PBE predicts that the (100) surface plane of FePCl (Pmn21) (5.0 Å thin film) (remark: doubtful) has an E_surf of 0.94 J m⁻².
PBEsol predicts that In2Al3P3As2 (R3m) has a m_e* of 0.35 m₀.
PBEsol predicts that Sb2O5 (Cmcm) has a V/N of 14.0 Å³/atom. Experiment gives Sb2O5 (C2/c) a volume of 11.37 Å³/atom (diffraction).
rigid-ion Morse (force field) predicts that the (0001) surface plane of hexagonal Gd2O3 (P-3m1) (17.3 Å thin film) has an E_surf of 0.55 J m⁻².
MS2 predicts that P-AuBr (at a (001) biaxial strain of -1.6%) has a calculated largest gap near E_F of 1.542 eV and a calculated HOMO-LUMO gap of 1.542 eV.
PBE0@PBE gives Cd3Zn5S4Se4 (P1) a calculated largest gap near E_F of 2.947 eV and a calculated HOMO-LUMO gap of 2.947 eV.
MACE-MPA-0+D3(BJ) (machine-learned potential) gives In2AlGaS2Se2 (Pm) a Hill-averaged shear modulus G_H of 18.97 GPa, a polycrystalline Young's modulus (Hill) of 47.15 GPa, a maximum zone-centre vibrational frequency of the computational cell of 366.8 1/cm, an InGaSSe–InAlSSe mixing energy (Pm endmembers as reference) of -16.99 meV atom⁻¹ and a ν (Hill average) of 0.243.
SevenNet-l3i5 (machine-learned potential) gives HfTaSi (Fmmm) (remark: without LO-TO splitting) a highest Γ-point phonon frequency of 354 1/cm.